Computed values

orthorhombic PtAgCuAl (Pmmm), -1.6% uniaxial strain parallel to [010] by SevenNet-l3i5 (machine-learned potential) => volume 14.7 Å³ per atom
trigonal In2AlAs3 (P3m1) by PET-OMat-S (machine-learned potential) => elastic constant C44 26.00 GPa, Poisson's ratio (Hill average) 0.270, Vickers hardness (empirical estimate) 4.374 GPa, longitudinal speed of sound in a polycrystal 4.357 km/s, transverse speed of sound in a polycrystal 2.445 km/s, elastic Debye temperature 268.4 K
Ba2BiTaO6 (Pmm2), +1.5% biaxial strain in the (001) plane by GGA-PBE => energy relative to the unstrained cell 1.793 meV/atom, mean in-plane stress, positive in tension 1.091 GPa
CaZn5 (P6/mmm) by GGA-PBEsol => density of states within about 0.2 eV of the Fermi level 0.335 states/eV per atom
Mn2PtNi (Pmmm), +0.5% biaxial strain in the (001) plane by DFT-LDA (remark: doubtful) => lowest optical phonon at the zone centre (negative if imaginary) 119.1 cm⁻¹
trigonal Sn5C3Ge2 (P3m1) by optB88-vdW (remark: doubtful: it includes the strain energy of another functional's geometry) => formation energy 0.70 eV per atom
α-Zr (P6_3/mmc) by ADP (force field) => elastic constant C44 8.52 GPa, Poisson's ratio (Hill average) 0.435, longitudinal speed of sound in a polycrystal 4.229 km/s, transverse speed of sound in a polycrystal 1.436 km/s, elastic Debye temperature 170.6 K; vs observed: C44 32 GPa (single crystal, ultrasonic), Poisson's ratio 0.33 (hcp, polycrystal, 97.6% purity, textured), longitudinal speed of sound 4650 m/s, or 4.65 km/s (hexagonal, 298 K), transverse speed of sound 2250 m/s (hexagonal, 298 K), Debye temperature 291 K (compiled low-temperature limit)
MgZn3O4 (Pmm2) by GGA-PBEsol (remark: doubtful) => mean electronic relative permittivity 4.484, long-wavelength refractive index (mean over directions) 2.118
Ti2Ni2GeSi3 (Pm) by GGA-PBE => lattice constant a 5.911 Å, lattice constant b 2.905 Å, lattice constant c 6.577 Å, density 5.442 g/cm³, mean distance to the nearest neighbour 2.417 Å, β of the conventional cell 90.42 °
rhombohedral Pb2CGe (R3m) by LAK => density of states within about 0.2 eV of the Fermi level 0.240 states/eV per atom, mean Fermi velocity 5.658 10⁵ m/s
beta-Sn3N4 by SevenNet-l3i5 (machine-learned potential) => volume 17.4 Å³ per atom
monoclinic AgAlSSe (Cc), -0.75% (010) biaxial strain by GGA-PBE => longest distance from Ag to its first shell of neighbours 2.708 Å, strain normal to the (010) plane 0.709 %
monoclinic Ba4MnNiO6 (Cc) by r²SCAN => magnetic moment 0.25 μB per atom
trigonal ordered In0.5Ga0.5P (P3m1) by DFT-LDA (remark: without LO-TO splitting) => highest zone-center phonon 363 cm⁻¹; vs observed: In0.5Ga0.5P (alloy, F-43m): highest zone-centre phonon 372 cm⁻¹ (infrared transmission)
orthorhombic LaNbO4 (Cmmm), lattice fixed to that of YNbO4 by mBJ => electron effective mass 1.05 electron masses
4H-SiC (P63mc), +1% biaxial strain in the (0001) plane by revPBE => calculated band gap 2.24 eV; vs observed: unstrained SiC (4H, P63mc): band gap 3.27 eV